r²SCAN predicts that a neutral In monovacancy in LiIn in Pm-3m (32-site supercell) has a mean outward displacement of first-shell atoms from the defect site of -0.090 Å and a maximum atomic displacement in the host lattice of 0.090 Å.
TPSS gives hcp Pd in P63/mmc (remark: doubtful) a density of states within about 0.4 eV of the Fermi energy of 1.673 states/eV per atom.
DFT-LDA predicts that a 2D sheet of r-BN in R3m (4-layer slab) has a directionally averaged hole effective mass (harmonic mean) of 1.092 m_0.
rSCAN predicts that SiC in Cm (remark: doubtful: it includes the strain energy of another functional's geometry) has a mixing energy relative to Si and C in the C2/m structure of -148.1 meV atom⁻¹.
r2SCAN+D3(BJ) predicts that a Sb substitutional on Te (next to 2 Y) in Ba2YInTe5 in P21 (1/20 substitution) has a calculated largest spacing between adjacent energy levels near the Fermi level of 0.457 eV and a calculated HOMO-LUMO energy gap ΔEHL of 0.457 eV. Measurements on undoped Ba2YInTe5 (Cmc21) find a band gap of 1.36 eV (powder, diffuse reflectance).
r2SCAN+SOC gives the monoclinic AlNbO4(100) surface in C2/m (t_film = 17.5 Å) (remark: doubtful: it includes the strain energy of another functional's geometry) an E_surf of 1.60 J m-2.
GGA-PBE predicts that the rutile TiO2(001) surface (t_film = 4.4 Å) has an electron affinity of 3.98 eV. Experiment gives TiO2 (rutile, P42/mnm) an electron affinity of 4 eV (single crystal, derived from Au barrier height, assuming effective mass 9 m0, Au Schottky barrier).
GGA-PBEsol predicts that the PdNiGe(100) surface in Pmn21 (t_film = 3.9 Å) has a density of states within about 0.2 eV of the Fermi energy of 0.877 states/eV per atom.
PBE+D3(BJ) predicts that a neutral Al monovacancy (4-fold site) in Al2CS in Cm (-1.6% biaxial epitaxial strain on (11-20) (ordered-phase indexing), 32-atom simulation cell) (remark: doubtful: the moment doesn't fit the electron count, so bands are partly filled on this k-mesh) has a total spin magnetic moment of the cell of 1.172 μB and a largest local magnetic moment (spin contribution) of 0.880 μB.
r²SCAN predicts that Ge2BiSbTe5 in Cm has an E_f of -0.07 eV atom⁻¹.
GGA-PBE predicts that the CdZnSSe(11-20) surface in P3m1 (t_film = 8.2 Å) has an E_surf of 0.17 J m-2.
PET-OMat-S (machine-learned potential) gives the WAl12(001) surface in Im-3 (t_film = 7.6 Å) an E_surf of 1.17 J m-2.